Calculated properties

## Pb2SnTiO6 in No. 87, (100)-oriented surface, film 11.4 angstroms in thickness
GGA-PBE results
theoretical smallest direct gap: 2.117 eV

## MgCdSe2 in R3m, (11-20) surface, 6.5 Å film
HSE06@PBE results
theoretical smallest direct gap: 2.842 eV

## Bi3SbSe3Te3 in No. 6, 2D sheet, 2-layer
HSE results
theoretical smallest direct gap: 0.760 eV

## BeGePAs in No. 160, (11-20)-oriented surface, film 9.5 angstroms in thickness
GGA-PBE results
remark: doubtful: the gap is so narrow that the bands may be crossed or inverted
theoretical smallest direct gap: 0.147 eV

## BiSbS3 in No. 12, 2D sheet, 1-layer
PBEsol+D3 results
theoretical smallest direct gap: 0.972 eV

## Sr2Ca2SiGe in No. 31
HSE06@PBE results
theoretical smallest direct gap: 0.855 eV

## HZO in No. 65, (010)-oriented surface, film 13.8 angstroms in thickness
HSE06@PBE results
theoretical smallest direct gap: 5.485 eV

## MoWS4 in No. 12, 2D sheet, 1-layer
PBE+D3(BJ) results
theoretical smallest direct gap: 1.794 eV
measured: bulk MoWS4 (alloy, P63/mmc): smallest direct gap 1.85 eV (photoluminescence)

## Cs2RbI3 in I4/mmm, (110) surface, 11.3 Å film
HSE06@PBE results
theoretical smallest direct gap: 4.836 eV

## SnGe4STe4 in No. 160
HSE results
theoretical smallest direct gap: 0.672 eV

## In2AlP2As in No. 156, (11-20)-oriented surface, film 8.3 angstroms in thickness
HSEsol results
theoretical smallest direct gap: 2.067 eV

## scheelite strontium tungstate in No. 88, (001)-oriented surface, film 11.8 angstroms in thickness
r²SCAN results
theoretical smallest direct gap: 4.769 eV